DFT results

PtSTe in No. 156, arsenic substituting for sulfur, 1 of 9 replaced by PBE+D3(BJ) → density of states within about 0.4 eV of the Fermi level 0.270 states/eV per atom
W2GeSi3 in No. 10 by PBEsol → density of states within about 0.4 eV of the Fermi level 0.162 states/eV per atom
L12 LiAu3 by PBE (remark: doubtful) → density of states within about 0.4 eV of the Fermi level 0.249 states/eV per atom
InTe in No. 225 by RPBE → density of states within about 0.4 eV of the Fermi level 0.455 states/eV per atom
NiPtGe in No. 59, copper substituting for nickel, Cu doping level: 8.33% by r²SCAN → density of states within about 0.4 eV of the Fermi level 0.416 states/eV per atom
C14 HfAl2 in P63/mmc, neutral Hf vacancy, 36-atom cell by r²SCAN (remark: doubtful: the average over energy may be far from the value at the Fermi level itself, and can even change the other way) → density of states within about 0.4 eV of the Fermi level 0.320 states/eV per atom
TaSiC2 in No. 160, phosphorus substituting for silicon, 1 of 7 replaced by PBE → density of states within about 0.4 eV of the Fermi level 0.377 states/eV per atom
GaAlNAs in P3m1, neutral As vacancy, 36-atom cell by PBEsol → density of states within about 0.4 eV of the Fermi level 0.140 states/eV per atom
PtSeTe in No. 156, arsenic substituting for selenium, 1 of 9 replaced by rev-vdW-DF2 → density of states within about 0.4 eV of the Fermi level 0.306 states/eV per atom
D022 Al3V in No. 139 by LAK → density of states within about 0.4 eV of the Fermi level 0.196 states/eV per atom
ZrTiN2 in Pmmn by PBEsol → density of states within about 0.4 eV of the Fermi level 0.365 states/eV per atom
ScTe in No. 194, chlorine substituting for tellurium (site 1 of 2), Cl doping level: 6.25% by r²SCAN → density of states within about 0.4 eV of the Fermi level 0.650 states/eV per atom
CuPt in No. 156, cobalt substituting for copper (site 2 of 3), Co doping level: 16.7% by LDA → density of states within about 0.4 eV of the Fermi level 0.735 states/eV per atom, spin polarisation near the Fermi level -21.84 %, net spin moment of the cell 2.12 μB, largest spin moment on one atom 1.695 μB
MoP in P63/mmc, C substituting for P, 25% C by PBEsol → density of states within about 0.4 eV of the Fermi level 0.423 states/eV per atom
LiAuAsCl in Pmmn, neutral As vacancy, 32-atom cell by r²SCAN → density of states within about 0.4 eV of the Fermi level 0.198 states/eV per atom
PtCo2Fe3 in No. 10 by LDA → density of states within about 0.4 eV of the Fermi level 1.036 states/eV per atom, spin polarisation near the Fermi level -52.14 %, largest spin moment on one atom 2.714 μB
WNbS2Se2, arsenic substituting for selenium (next to 2 Nb and 1 W) in a sheet, biaxial strain ε_∥ = +1.6%, As doping level 12.5% by PBE → density of states within about 0.4 eV of the Fermi level 0.492 states/eV per atom
MoB4 in No. 71, neutral boron vacancy, supercell size: 40 atoms by revPBE → density of states within about 0.4 eV of the Fermi level 0.187 states/eV per atom
HfTiTa2Nb2C6 in P3m1, W substituting for Hf, 1 in 4 by r²SCAN → density of states within about 0.4 eV of the Fermi level 0.309 states/eV per atom
SnGe7 in No. 38, antimony substituting for tin, 1 of 4 replaced by GFN1-xTB (tight binding) → density of states within about 0.4 eV of the Fermi level 0.136 states/eV per atom
BiThSe in No. 129, lutetium substituting for thorium, 1 of 8 replaced by r²SCAN (remark: doubtful) → density of states within about 0.4 eV of the Fermi level 0.484 states/eV per atom
SnNbS3Se in No. 156, tungsten substituting for niobium, 1 of 4 replaced by LDA → density of states within about 0.4 eV of the Fermi level 0.332 states/eV per atom
MoW in No. 10 by LDA → density of states within about 0.4 eV of the Fermi level 0.569 states/eV per atom
GaMn3 in No. 187 by PBE (remark: doubtful) → density of states within about 0.4 eV of the Fermi level 1.021 states/eV per atom, spin polarisation near the Fermi level -11.28 %, largest spin moment on one atom 0.959 μB [measured: GaMn3 (I4/mmm): ordered moment 3 μB (powder, for Mn, neutron diffraction)]
HfTi2N3 in P-3m1 by revPBE → density of states within about 0.4 eV of the Fermi level 0.378 states/eV per atom
Ga2PSb in No. 156, neutral antimony antisite on the phosphorus site, supercell size: 36 atoms by PBE → density of states within about 0.4 eV of the Fermi level 0.073 states/eV per atom
AlAgCo in No. 156, lithium substituting for silver, 1 of 9 replaced by PBEsol → density of states within about 0.4 eV of the Fermi level 0.763 states/eV per atom, spin polarisation near the Fermi level -40.26 %, net spin moment of the cell 8.819 μB, largest spin moment on one atom 1.059 μB
Co4NbTi in No. 216 by RPBE → density of states within about 0.4 eV of the Fermi level 1.440 states/eV per atom, spin polarisation near the Fermi level -11.18 %, largest spin moment on one atom 0.401 μB
B11 AgTi, gold substituting for silver, 1 of 16 replaced by PBEsol → density of states within about 0.4 eV of the Fermi level 0.558 states/eV per atom
WNbS4 in No. 6 by PBE+D3(BJ) → density of states within about 0.4 eV of the Fermi level 0.418 states/eV per atom
AlB2As2P in No. 156, neutral boron antisite on the aluminum site (site 2 of 2), supercell size: 48 atoms by PBE → density of states within about 0.4 eV of the Fermi level 0.094 states/eV per atom
Co7Ti4Ge6 in No. 229, ruthenium substituting for cobalt (6-fold site), Ru doping level: 7.14% by PBEsol (remark: doubtful: the average over energy may be far from the value at the Fermi level itself, and can even change the other way) → density of states within about 0.4 eV of the Fermi level 0.551 states/eV per atom